DFT results

crystal, symmetry, case, experiment, theory, remark, volume per atom [Å^3/atom]
TePI, P3m1, -, -, rVV10, -, 30.6
Pt8NiPd, P4/m, (001)-plane biaxial strain: +1.6%, -, HSE06, doubtful, 15.1
ZnGeAs2, Pna21, -, ZnGeAs2 (I-42d): volume = 22.40 Å³/atom (diffraction), HISS, -, 22.3
Zr2Au, C2/m, -, Zr2Au (I4/mmm): volume = 20.52 Å³/atom (diffraction), PET-OMat-S (machine-learned potential), -, 21.3
Hf2SSe2Te, P3m1, under uniaxial strain of +1.5% in the [11-20] direction, -, HSE06+D3(BJ), -, 24.4
PbSe, P21/m, pressure: 1.5 GPa, PbSe (Fm-3m) at ambient pressure: volume = 28.71 Å³/atom (diffraction), HSE06, -, 31.6
Tl2SiSe3, P-1, -, -, r2SCAN+rVV10, -, 28.5
SiZr2TiO8, Cmm2, -, -, MACE-MPA-0 (machine-learned potential), -, 11.2